Compound  Space group  System  Theory  Cell volume per atom [A^3/atom]  expt.
RbNa2Tl3I6  C2/m  -  PET-OMAD-S (machine-learned potential)  39  -
Ga4GeSTe6  P-3m1, no. 164  -  rev-vdW-DF2  26  -
CSi3Sn6  I-4m2, no. 119  -  PET-OMat-S (machine-learned potential)  27  -
C24H20ClNO2Se2  P-1, no. 2  -  HSE06+D3(BJ)  11  -
RhSnTa4  I422, no. 97  -  MACE-MPA-0 (machine-learned potential)  19  -
C3W2Zr  Immm, no. 71  -  r2SCAN  11  -
L12-ordered Au3Cu  -  -1% biaxial strain in the (111) plane  EAM (force field)  15  unstrained Au3Cu (Pm-3m): volume 15.58 Å³/atom (diffraction)
AlCr8  I4/mmm, no. 139  -  PBEsol  11  -
BaBiO6Rh  P-31c, no. 163  -  r2SCAN  16  -
LiZrCoPb  P4222  -  PBEsol  16  -
TiMo6  Fmmm  -  r2SCAN  16  -
AgF4Li3Sr4Te4  I-42m, no. 121  -3% uniaxial strain along [110]  PBEsol  21  -